First-principles data

Compound & Symmetry & expt. & Theory & ΔHf [eV per atom] \\
\hline
potassium tetrasilicate (K2Si4O9) & P6_3/m & K2Si4O9 (phase not stated): formation enthalpy -4315.8 kJ/mol (298 K) & r²SCAN+rVV10 & -2.92 \\
Ca3Al2O6 & R3c & Ca3Al2O6 (Pa-3): formation enthalpy -3590 kJ/mol (298 K, thermochemical tables) & r2SCAN meta-GGA & -3.25 \\